First-principles data

1. antifluorite potassium hexachloroplatinate in Fm3̄m: DFT-PBE average volume per atom 28 Å³/atom; vs lab value: volume = 25.24 Å³/atom (120 K, diffraction)
2. 1T-tin diselenide in P3̄m1: PBE+D3(BJ) C44 10.79 GPa
3. sodium sulfate-V, (010) face, 9.8 Å slab: DFT-PBEsol VBM depth below vacuum 6.6 eV
4. copper chromium disulfide (CuCrS₂) in R3m, +3% biaxial strain in the (0001) plane: WC theoretical E_LUMO − E_HOMO 0.153 eV